Computed values

When ordered CsI<sub>0.5</sub>Br<sub>0.5</sub> (Fm-3m) (-1.6% biaxial strain in the (001) plane) is calculated with PBEsol, the cell volume per atom is 41.5 A^3/atom.

When MgZnO2 (R-3m) (-3% uniaxial strain along [0001], other dimensions held) is calculated with HSE06@PBE, the calculated E<sub>g</sub>^dir is 5.103 eV. Experimentally, MgZnO2 (alloy, P63mc) has a band gap of 4.5 eV (film).

When MgBi2TiO6 (R-3) (+3% biaxial strain in the (0001) plane) is calculated with r²SCAN, the calculated electronic band gap is 3.00 eV.

When OSSn (P2<sub>1</sub>3) is calculated with revPBE (remark: doubtful: the gap is so narrow that the bands may be inverted), the harmonic average of the effective mass of holes over crystal directions is 1.406 m₀.

When Ga<sub>6</sub>NP<sub>5</sub> (C222) (+1.2% biaxial strain in the (001) plane) is calculated with HSE06@PBE, the calculated E<sub>g</sub>^dir is 1.427 eV.

When GST (Ge<sub>2</sub>Sb<sub>2</sub>Te<sub>5</sub>) (P-1) is calculated with PBEsol, the cell volume per atom is 29.9 A^3/atom.

We ran RPBE on ordered ZnS<sub>0.5</sub>Te<sub>0.5</sub> (R3m) and found that its harmonic average of the effective mass of holes over crystal directions is 0.212 m₀, its Voigt–Reuss–Hill shear modulus is 22.78 GPa, its E<sub>VRH</sub> is 59.23 GPa, its C<sub>11</sub> is 82.81 GPa and its C<sub>12</sub> is 32.46 GPa.

When SrBaZr2O6 (Fm-3m) is calculated with PET-OMat-S (machine-learned potential), the total-energy difference E − E(ordered Amm2) is 3.360 meV/atom.

We ran PET-OMat-S (machine-learned potential) on CGe<sub>2</sub>Sn<sub>3</sub> (P3m1) (remark: without LO-TO splitting) and found that its highest phonon wavenumber at q = 0 (without LO–TO splitting) is 494 cm⁻¹.

When O<sub>2</sub>SnZn (P4mm) (at 3 GPa) is calculated with rVV10, the cell volume per atom is 15.7 A^3/atom.

When Al<sub>3</sub>AsNP (P3m1) (on the lattice of Ga3NPAs) is calculated with r²SCAN, the calculated electronic band gap is 0.00 eV.

When tin (Sn) (Fm-3m) is calculated with RPBE, the density of states N(E) averaged over approximately E<sub>F</sub> ± 0.4 eV is 0.528 states/eV per atom.

We ran HSE06@PBE on LaLiO<sub>2</sub> (P4/mmm) and found that its calculated electronic band gap is 2.56 eV.

When ZrTiSi4 (Pmmn) (+3% biaxial strain in the (010) plane, other dimensions held) is calculated with TPSS, the density of states N(E) averaged over approximately E<sub>F</sub> ± 0.4 eV is 0.300 states/eV per atom.

We ran optB88-vdW on In<sub>3</sub>Na<sub>5</sub>O<sub>4</sub> (I4/mmm) and found that its formation energy from the elements is -1.17 eV/atom.

We ran PBEsol on C<sub>2</sub>HfSi (P3m1) (+1% uniaxial strain along [0001]) and found that its average lateral strain is -0.330 %.

We ran r²SCAN on CFTS (Cu<sub>2</sub>FeSnS<sub>4</sub>) (Fmm2) and found that its magnetic moment is 0.00 μB/atom.

When ordered In<sub>0.5</sub>Ga<sub>0.5</sub>Sb (Cm) is calculated with PBEsol, the a-axis lattice constant is 7.716 angstrom, the b lattice parameter is 4.453 angstrom, the c lattice constant is 7.358 angstrom, the calculated density is 5.624 g/cm³ and the ⟨d<sub>NN</sub>⟩ is 2.699 angstrom.

When Ba2MnV2O9 (P21) is calculated with PBE+U, the a-axis lattice constant is 8.727 angstrom, the b lattice parameter is 5.845 angstrom, the c lattice constant is 9.453 angstrom and the β angle of the conventional unit cell is 115.6 deg.

When O<sub>3</sub>Tl<sub>4</sub> (P2<sub>1</sub>/m) is calculated with LDA, the calculated E<sub>g</sub>^dir is 0.667 eV.

We ran PBE+D3(BJ) on ordered PtS<sub>0.5</sub>Se<sub>1.5</sub> (P2<sub>1</sub>/m) and found that its a-axis lattice constant is 4.821 angstrom, its b lattice parameter is 7.434 angstrom, its c lattice constant is 6.446 angstrom, its calculated density is 9.475 g/cm³, its ⟨d<sub>NN</sub>⟩ is 2.461 angstrom and its β angle of the conventional unit cell is 90.02 deg.

When B<sub>3</sub>CIr<sub>2</sub> (Pmn2<sub>1</sub>) is calculated with PBE, the calculated density is 11.60 g/cm³, the ⟨d<sub>NN</sub>⟩ is 1.839 angstrom, the a-axis lattice constant is 2.800 angstrom, the b lattice parameter is 9.195 angstrom, the c lattice constant is 4.769 angstrom and the mean distance between the Ir site and its first-shell neighbors is 2.346 angstrom.

We ran LDA on CdNa<sub>2</sub>Pb (F-43m) and found that its density of states N(E) averaged over approximately E<sub>F</sub> ± 0.2 eV is 0.158 states/eV per atom, its Fermi-surface average of v<sub>F</sub> is 7.229 10⁵ m/s, its Voigt–Reuss–Hill shear modulus is 15.09 GPa, its E<sub>VRH</sub> is 39.39 GPa, its C<sub>11</sub> is 42.77 GPa and its C<sub>12</sub> is 29.15 GPa.

We ran PBEsol on MoN<sub>2</sub>O<sub>2</sub>Ti (C2/m) (+1% biaxial strain in the (010) plane, other dimensions held) and found that its electron effective mass is 0.89 m₀.